Computed values

crystal; space group; case; method; remark; result; expt.
MgCdHg₂Se₄; R3m; -; r²SCAN; -; "elastic modulus C33 79.13 GPa; elastic modulus C44 13.07 GPa; VRH Poisson's ratio 0.365; aggregate compressional wave velocity V_P 3.370 km/s; transverse acoustic velocity v_T in polycrystalline form 1.555 km/s; Debye temperature Θ_D from the average sound velocity 170.6 K"; -
C₈H₁₂Cl₄N₄O₂V₂; P1̄; at a pressure of 2 GPa; r2SCAN+rVV10; -; atomic volume 11 Å^3/atom; C8H12Cl4N4O2V2 (P-1) at ambient pressure: volume = 13.76 Å³/atom (120 K, diffraction)
Mg₂NiAl; P6₃/mmc; -; PBEsol+DMFT; -; "largest screened d-shell local moment in the paramagnetic phase 0.026 μ_B; maximum equal-time d-shell moment 0.901 μ_B; m*/m_band 1.068"; -
C7H7BrN2S; P-1; -; DD-RSH-CAM; -; calculated E_g 6.1 eV; -
Pd2NiSi2; P3m1; -; PET-OMat-S (machine-learned potential); -; minimum optical phonon frequency ω_min at the Γ point (imaginary modes negative) 54.15 cm⁻¹; -
SrCaSe₄; C2/m; -; r²SCAN; -; "mass density 4.318 g/cm3; nearest-neighbor distance averaged over all atoms 2.794 Å; a-axis lattice constant 7.805 Å; b 5.640 Å; cell parameter along the c axis 7.759 Å; lattice angle β of the conventional cell 92.83 °"; -
PbCd₃S₄; Pm; -; LAK; -; atomic volume 29 Å^3/atom; -
Ga2AlP3; Cm; -; GGA-PBEsol; -; formation energy from the elements -0.5 eV atom⁻¹; -
Cd₂Hg₂SeTe₃; P1; -; PET-OMat-S (machine-learned potential); -; "Hill shear modulus 13.09 GPa; Young's modulus E in the Hill approximation 34.97 GPa; maximum zone-centre vibrational frequency of the computational cell 156.0 cm⁻¹; E − E(Amm2 ordering) 2.551 meV atom⁻¹; VRH Poisson's ratio 0.336; aggregate compressional wave velocity V_P 2.868 km/s"; -
SrCu₂SnSb₂; P3̄m1; -; MS-PBEl; -; formation energy from the elements -0.3 eV atom⁻¹; -
Zr3Ta2AlC2; P3m1; -; HSE; doubtful: it includes the strain energy of another functional's geometry; formation energy from the elements -0.6 eV atom⁻¹; -
Cd₂BiPSe₆; Cmc2₁; -; GGA-PBEsol; -; atomic volume 27 Å^3/atom; -
corundum-type Mg4Ta2O9; P-3c1; at 3 GPa; HSE; -; relative volume variation -1.742 %; -
Rh₇Pt; Fmm2; -; PET-OMat-S (machine-learned potential); -; "Hill shear modulus 79.31 GPa; Young's modulus E in the Hill approximation 215.4 GPa; VRH Poisson's ratio 0.358; aggregate compressional wave velocity V_P 5.195 km/s; transverse acoustic velocity v_T in polycrystalline form 2.444 km/s; Debye temperature Θ_D from the average sound velocity 337.3 K"; -
TaAsP; P2/c; +1.6% axial strain in the [010] direction; PET-MAD-S 1.6 (machine-learned potential); -; "strain energy E_s 2.026 meV atom⁻¹; longitudinal stress in uniaxial tension (+) or compression (−) 2.381 GPa"; -
Hf2Ir2Co2InGa; P-4m2; -; PET-OMat-S (machine-learned potential); -; "Hill shear modulus 57.70 GPa; Young's modulus E in the Hill approximation 156.0 GPa; elastic modulus C11 273.5 GPa; elastic modulus C12 92.02 GPa; elastic modulus C13 157.3 GPa; elastic modulus C33 219.1 GPa"; -